Computed values

r²SCAN+U+rVV10 predicts that CoCuTl2O4 (Fddd, #70) has a calculated direct band gap of 0.79 eV and a calculated band-gap energy (incl. SOC) of 0.70 eV.
HSE gives Cs2RbMgBr5 (Immm) a calculated direct band gap of 4.91 eV and a calculated band-gap energy (incl. SOC) of 4.88 eV.
HSE predicts that Mn2AgCs3Br8 (P-3m1, #164) has a calculated direct band gap of 3.78 eV.
HSE predicts that ZrGaKBr6 (P-31c, #163) has a calculated direct band gap of 2.91 eV and a calculated band-gap energy (incl. SOC) of 2.87 eV.
HSE predicts that Ni2KCsCl8 (R-3, #148) has a calculated direct band gap of 2.73 eV.
GW (G₀W₀@r²SCAN) gives potassium stannate trihydrate (R-3, #148) a calculated direct band gap of 7.18 eV, a Z factor at the valence band edge of 0.79, a quasiparticle weight at the conduction band minimum of 0.86, a calculated band-gap energy (incl. SOC) of 7.18 eV and a calculated minimum vertical band gap in the presence of SOC of 7.18 eV.
r²SCAN+rVV10 gives HfTl2Cl2F4 (C2/m, #12) a calculated direct band gap of 4.87 eV and a calculated band-gap energy (incl. SOC) of 4.31 eV.
GW (G₀W₀@r²SCAN) predicts that PtSm2BaO5 (P4/mbm, #127) (remark: 4f levels left out) has a calculated direct band gap of 4.25 eV, a Z factor at the valence band edge of 0.77, a quasiparticle weight at the conduction band minimum of 0.83, a calculated band-gap energy (incl. SOC) of 4.02 eV and a calculated minimum vertical band gap in the presence of SOC of 4.10 eV.
HSE gives ReNd3O7 (Cmcm, #63) (remark: 4f levels left out) a calculated direct band gap of 1.66 eV.
HSE predicts that Mn3OF5 (C2/m, #12) has a calculated direct band gap of 2.49 eV.
HSE gives Ba6Fe25S27 (P-4m2) a calculated direct band gap of 0.94 eV.
HSE predicts that InAg2AsS4 (P1, #1) has a calculated direct band gap of 1.62 eV and a calculated band-gap energy (incl. SOC) of 1.51 eV.
HSE gives KLaTe4 (P4/nbm) a calculated direct band gap of 1.82 eV, a calculated band-gap energy (incl. SOC) of 0.92 eV and a calculated minimum vertical band gap in the presence of SOC of 1.71 eV.
HSE gives ZrAg3Cl7 (Cm, #8) a calculated direct band gap of 3.51 eV and a calculated band-gap energy (incl. SOC) of 3.47 eV.
r²SCAN predicts that PuAcBa2O6 (P21/c, #14) has a calculated direct band gap of 1.44 eV and a calculated band-gap energy (incl. SOC) of 1.40 eV.
HSE predicts that ordered Mg0.5Hg0.5Se (Pna21, #33) has a calculated direct band gap of 1.75 eV, a calculated band-gap energy (incl. SOC) of 1.64 eV and a calculated minimum vertical band gap in the presence of SOC of 1.64 eV.
HSE gives Nb2TeO8 (C2/m, #12) a calculated direct band gap of 3.99 eV, a calculated band-gap energy (incl. SOC) of 3.91 eV and a calculated minimum vertical band gap in the presence of SOC of 3.99 eV.
HSE gives rubidium magnesium hydride (R-3m, #166) a calculated direct band gap of 4.47 eV and a calculated band-gap energy (incl. SOC) of 3.83 eV.
HSE predicts that Zn2AgNaF6 (C2/c, #15) has a calculated direct band gap of 4.29 eV and a calculated band-gap energy (incl. SOC) of 4.16 eV.
HSE gives UPbF6 (Cmme, #67) a calculated direct band gap of 3.38 eV.
HSE predicts that Be2SrF6 (C2/c, #15) has a calculated direct band gap of 9.70 eV and a calculated band-gap energy (incl. SOC) of 9.65 eV.
In the lab, PtO2 (P-3m1) shows a band gap of 1.3 eV (film, optical). HSE predicts that platinum dioxide (R-3m, #166) has a calculated direct band gap of 3.62 eV, a calculated band-gap energy (incl. SOC) of 3.03 eV and a calculated minimum vertical band gap in the presence of SOC of 3.62 eV.
HSE predicts that C4H14Br2N2 (P21/c, #14) has a calculated direct band gap of 6.23 eV and a calculated band-gap energy (incl. SOC) of 6.07 eV.
HSE gives EuInBr3 (Cmcm) a calculated direct band gap of 2.53 eV.